Q: What does r2SCAN+rVV10 give for a (100)-oriented surface of CsCl-type barium monotelluride (terminated by a half layer of Te over Ba, from the bulk band edges)?
A: The electron affinity is 4.7 eV.
Experimentally, BaTe (cubic, Fm-3m) has an electron affinity of 1.43 eV (298 K).

Task: estimate the HSE result for the (001) surface of Cu2BeGeS4 (space group I-42m) (ending in half a plane of Cu over 2 S, from the bulk band edges).
Answer: electron affinity 3.5 eV

Q: What does HSE give for a (0001)-oriented surface of 2H-molybdenum(IV) telluride (terminated by Te over Mo, from the bulk band edges)?
A: The electron affinity is 3.9 eV.
Measurements on MoTe2 (P63/mmc) find an electron affinity of 4.14 eV (film, 5.6 nm, UPS valence edge combined with the Tauc gap).

Task: estimate the r2SCAN+rVV10 result for the (11-2) surface of Sb2Se3 (space group P21/c) (ending in Se over Se (out of SbSe), half a plane of Se, Sb (out of SbSe) and Sb, from the bulk band edges).
Answer: electron affinity 4.6 eV
When Sb2Se3 (Pnma) is measured, the electron affinity is 4.15 eV.

Q: What does r2SCAN+rVV10 give for a (001)-oriented surface of monoclinic Ba$_2$SnTe$_2$S$_2$ (space group P2$_1$/m) (terminated by Ba over Te, from the bulk band edges)?
A: The electron affinity is 2.6 eV.

Q: What does HSE give for a (010)-oriented surface of triclinic Cu$_3$Cr$_4$(PO$_4$)$_6$ (space group P-1) (terminated by O over CrO$_2$, from the bulk band edges)?
A: The electron affinity is 4.7 eV.

Q: What does HSE give for a (001)-oriented surface of tetragonal caesium tin iodide (terminated by a half layer of SnI$_2$ over CsI, from the bulk band edges)?
A: The electron affinity is 3.7 eV.

Q: What does HSE give for a (10-14)-oriented surface of rhombohedral magnesium hafnium nitride (MgHfN$_2$) (space group R-3m) (terminated by MgHfN$_2$ over MgHfN$_2$, from the bulk band edges)?
A: The electron affinity is 2.5 eV.

Task: estimate the HSE result for a (10-10)-oriented surface of trigonal rubidium platinum carbide (Rb$_2$PtC$_2$) (space group P-3m1) (terminated by Rb over PtC$_2$, from the bulk band edges) (remark: The ionisation energy lies outside the usual range, so it may be wrong).
Answer: electron affinity 0.3 eV

Q: What does r²SCAN give for a (110)-oriented surface of cubic lanthanum copper oxide (LaCu$_7$O$_{12}$) (space group Im-3) (terminated by 2 O over O, from the bulk band edges)?
A: The electron affinity is 6.1 eV.

Q: What does HSE give for the (100) surface of Sr2ZnSbN (space group P21/m) (ending in N over 2 Sr, from the bulk band edges)?
A: The electron affinity is 1.4 eV.

Q: What does r2SCAN+U give for the (0001) surface of La2MgVO6 (space group R-3) (ending in half a plane of Mg over LaO3, from the bulk band edges)?
A: The electron affinity is 1.8 eV.

Task: estimate the r²SCAN result for a (110)-oriented surface of orthorhombic zinc beryllium sulfide (ZnBeS$_2$) (space group Pna2$_1$) (terminated by BeS over BeS, from the bulk band edges).
Answer: electron affinity 2.5 eV

Q: What does r²SCAN give for a (11-20)-oriented surface of rhombohedral lunar caustic (space group R3c) (terminated by O over O and O, from the bulk band edges)?
A: The electron affinity is 4.7 eV.

Q: What does r²SCAN give for a (100)-oriented surface of melilite-type Dy$_2$Be$_2$GeO$_7$ (terminated by O over Dy, from the bulk band edges) (remark: 4f levels left out)?
A: The electron affinity is 1.3 eV.

Q: What does r2SCAN+U give for the (100) surface of AgFe2Mo3O12 (space group P-1) (ending in O over O and Ag, from the bulk band edges)?
A: The electron affinity is 5.4 eV.